Simulation summary

Q: What does r2SCAN meta-GGA give for chalcopyrite AgAlSe2 (I-42d)?
A: The lattice parameter along the a axis is 6.003 angstrom and the unit-cell parameter c is 10.910 angstrom.
Measurements on AgAlSe2 (I-42d) find a = 5.96 Å (chalcopyrite, 300 K).

Q: What does vdW-DF3-opt2 give for ErPdBi (F-43m)?
A: The lattice parameter along the a axis is 6.629 angstrom.
When it is measured, a = 6.595 Å (300 K, powder X-ray diffraction).

Task: estimate the revPBE result for monoclinic MoO2 (P21/c).
Answer: lattice parameter along the a axis 5.608 angstrom, unit cell dimension b 4.918 angstrom, unit-cell parameter c 5.696 angstrom and unit-cell angle β 120.26 °
When it is measured, a = 5.611, b = 4.856, c = 5.628 Å (monoclinic, on the paper's own axes).

Task: estimate the LAK result for C11b MoSi2.
Answer: lattice parameter along the a axis 3.216 angstrom and unit-cell parameter c 7.848 angstrom
When MoSi2 (I4/mmm) is measured, a = 3.2, c = 7.86 Å (C11b).

Q: What does r2SCAN+D4 give for BaSm2CuO5 (Pnma)?
A: The lattice parameter along the a axis is 12.339 angstrom, the unit cell dimension b is 5.745 angstrom and the unit-cell parameter c is 7.274 angstrom.
Experimentally, it has a = 12.405, b = 5.744, c = 7.283 Å (diffraction, on the paper's own axes).

Q: What does BLYP give for Ga2Na2GeS6 (Fdd2)?
A: The lattice parameter along the a axis is 12.814 angstrom, the unit cell dimension b is 23.679 angstrom and the unit-cell parameter c is 7.579 angstrom.
As measured, it has a = 12.405, b = 22.73, c = 7.274 Å (293 K, diffraction, on the paper's own axes).

Q: What does optB88-vdW give for Zn2CaN2 (P-3m1)?
A: The lattice parameter along the a axis is 3.459 angstrom and the unit-cell parameter c is 6.012 angstrom.
As measured, Zn2CaN2 (P-3m1) has a = 3.464, c = 6.01 Å (powder X-ray diffraction).

Task: estimate the PBE+D3 result for Sr4V2O21Se6 (Fdd2).
Answer: lattice parameter along the a axis 12.187 angstrom, unit cell dimension b 25.287 angstrom and unit-cell parameter c 12.859 angstrom
Experiment gives it a = 12.158, b = 25.161, c = 12.859 Å (296 K, diffraction, on the paper's own axes).

Q: What does HSE06 hybrid DFT give for Ba3Bi2TeO9 (P-3c1)?
A: The lattice parameter along the a axis is 6.196 angstrom and the unit-cell parameter c is 14.834 angstrom.
In the lab, it shows a = 6.183, c = 14.864 Å (diffraction).

Q: What does r2SCAN meta-GGA give for CsCl-type AgLa (Pm-3m)?
A: The lattice parameter along the a axis is 3.817 angstrom.
As measured, it has a = 3.792 Å (1.8 K, neutron diffraction).

Q: What does GGA-PBEsol give for Ni3Ti-type Pd3Ti?
A: The lattice parameter along the a axis is 5.470 angstrom and the unit-cell parameter c is 8.929 angstrom.
Measurements on it find a = 5.48 Å (hexagonal).

Q: What does r2SCAN meta-GGA give for CsCl-type AuTm?
A: The lattice parameter along the a axis is 3.522 angstrom.
In experiments on it, a = 3.52 Å (diffraction).